Calculated properties

| crystal | symmetry | functional | result | expt. |
|---|---|---|---|---|
| Ag₃ZnF₈ | #8 | HSE | calculated E_gap 2.25 eV | - |
| Sn2SiS4 | P21/c | HSE | calculated lowest direct bandgap 2.70 eV; calculated E_g (with SOC) 2.55 eV; calculated smallest direct gap including spin–orbit coupling (SOC) 2.67 eV | band gap 2.0 eV (monoclinic) |
| V₂Ru₃ | #139 | r²SCAN | CIE 1976 lightness 85; a* (CIELAB colour) -1; CIELAB b* 0.00; C* (CIELAB color) 1 | - |
| Pd14CuSb | Amm2 | r²SCAN | ⟨q_Bader⟩(Pd) -0.07 e; ⟨q_Bader⟩(Cu) 0.28 e; ⟨q_Bader⟩(Sb) 0.71 e | - |
| CaBi₂S₄ | #166 | r²SCAN shifted to the HSE06 gap + SOC | ordinary refractive index at 589 nm 3.91; index of refraction for c-polarized light (589 nm) 3.41 | - |
| ErOs₂Si₂ | #139 | r²SCAN | mean atomic volume 16.4 Å³ per atom | volume 16.31 Å³/atom (diffraction) |
| C₂₀H₁₅N₂OP | #2 | r²SCAN+rVV10 | C 2p PDOS per atom integrated over occupied states 2.9; centre of gravity of the occupied C 2p states with respect to the top of the valence band -4.49 eV; H 1s PDOS per atom integrated over occupied states 0.7; centre of gravity of the occupied H 1s states with respect to the top of the valence band -5.47 eV; P 3p PDOS per atom integrated over occupied states 1.9; centre of gravity of the occupied P 3p states with respect to the top of the valence band -5.36 eV | - |
| CrNi₂Pt₈ | #12 | r²SCAN | electronic DOS at the Fermi energy 0.87 per eV per atom | - |
| Ta₄SnC₂P | #187 | r²SCAN | mean atomic volume 14.6 Å³ per atom | - |
| HgCdIn2I4 | C2/m | HSE | calculated lowest direct bandgap 1.86 eV; calculated E_g (with SOC) 1.13 eV; calculated smallest direct gap including spin–orbit coupling (SOC) 1.82 eV | - |
| Cs₄AuBr₇ | #12 | r²SCAN+rVV10 | mean atomic volume 42.0 Å³ per atom | - |
| K₂CuGeBr₅ | #36 | r²SCAN+rVV10 | Ge 4p PDOS per atom integrated over occupied states 1.6; Br 4p PDOS per atom integrated over occupied states 5.5; centre of gravity of the occupied Br 4p states with respect to the top of the valence band -3.54 eV | - |
| GaGeO₃ | #162 | r²SCAN | ∂E_g/∂p 80.1 meV/GPa; calculated band gap volume deformation potential -10.7 eV; calculated volume deformation potential of the minimum direct band gap -11.8 eV; B 133 GPa | - |
| chalcopyrite InAlAs₂ | - | r²SCAN+rVV10 | ⟨q_Bader⟩(In) 0.84 e; ⟨q_Bader⟩(Al) 2.08 e; ⟨q_Bader⟩(As) -1.46 e | - |
| Sr₂ZnAsP | #36 | r²SCAN+rVV10 | m_e* 0.23 mₑ | - |
| Li₃P₁₁ | #8 | r²SCAN | ΔE_f -0.33 eV per atom | - |